crystal & symmetry & case & theory & average volume per atom [Å3/atom] & measured \\
\hline
palladium hafnium selenide (Pd3HfSe5) & R3 & - & MACE-MPA-0 (machine-learned potential) & 20.3 & - \\
Cs2Rb2NaLi3S4 & Fmm2 & - & AM05 & 26.1 & - \\
CuAu-ordered CuInS2 & P-4m2 & +1% biaxial strain parallel to (001) & BEEF-vdW & 22.5 & unstrained CuInS2 (I-42d): volume 21.22 Å³/atom (diffraction) \\
Ag3BiS4 & I-42m & - & LDA & 23.2 & - \\
B2PAs & P-4m2 & 4 GPa & AM05 & 12.2 & - \\
Ti5ZnAl4 & P4/mmm & - & PET-MAD-S 1.6 (machine-learned potential) & 15.9 & - \\
Cd3S2Se & Pmn21 & - & LDA & 25.4 & - \\
CaIr2SiGe & I4mm & - & HSE12s & 17.1 & - \\
B2PN & P-4m2 & - & TM & 8.6 & - \\
magnesium lanthanum hafnium oxide (MgLa2HfO6) & R-3 & - & HSEsol & 12.7 & - \\
magnesium zinc oxide (MgZnO2) & I41/amd & -0.8% strain applied along the [001] axis & WC & 9.6 & - \\
TaVGe & Imma & - & MACE-MPA-0 (machine-learned potential) & 15.3 & - \\
titanium nitride (Ti6N) & P-31m & - & LDA & 14.5 & - \\
MoO2Cl2 & Pmc21 & - & r2SCAN+rVV10 & 23.9 & - \\
NbSi2C3 & Imm2 & - & HSE06 & 11.4 & - \\
Nb2Se3Te & P-6m2 & - & HSE06+D3(BJ) & 21.4 & - \\
TiNbCr4 intermetallic & F-43m & - & LDA & 12.9 & - \\
HfTiRu2 & Fm-3m & +2.4% biaxial strain in the (001) plane & SevenNet-0 (machine-learned potential) & 16.2 & - \\
ScGe2TaO8 & I-4 & - & PET-MAD-S 1.6 (machine-learned potential) & 10.0 & - \\
cadmium hafnium nitride (CdHfN2) & R-3m & - & HSE06 & 12.6 & - \\
Zn6S3Se2Te & P3m1 & - & LDA & 21.1 & - \\
titanium molybdenum aluminum carbide (TiMo5Al2C4) & P3m1 & - & r2SCAN+rVV10 & 12.3 & - \\
V10InGa intermetallic & C2/m & +1% biaxial strain parallel to (100) & r2SCAN & 14.1 & - \\
ScInN2 & P4/nmm & -1.5% biaxial strain in the (001) plane & PBEsol & 11.6 & - \\
AlRu intermetallic & P4/mmm & - & LDA & 12.9 & AlRu (Pm-3m): volume 13.39 Å³/atom (diffraction) \\
CV2 & P-3m1 & - & SCAN & 10.7 & CV2 (Pbcn): volume 10.99 Å³/atom (diffraction) \\
silver gallium selenide (AgGaSe2) & R-3m & - & HSE06 & 24.1 & AgGaSe2 (I-42d): volume 24.42 Å³/atom (diffraction) \\
SnGe & C2/m & - & GFN1-xTB (tight binding) & 28.2 & - \\
Cu2ZnGeTe4 & I-42m & -1.5% uniaxial strain along [100] & HISS & 27.0 & - \\
In2Ga3BN6 & Pmm2 & - & PET-MAD-S 1.6 (machine-learned potential) & 11.6 & - \\
bismuth indium oxide (BiInO3) & Cm & - & MACE-MPA-0 (machine-learned potential) & 17.1 & BiInO3 (Pna21): volume 13.99 Å³/atom (diffraction) \\
NiCuBi2 intermetallic & P-3m1 & - & HSE06 & 20.3 & - \\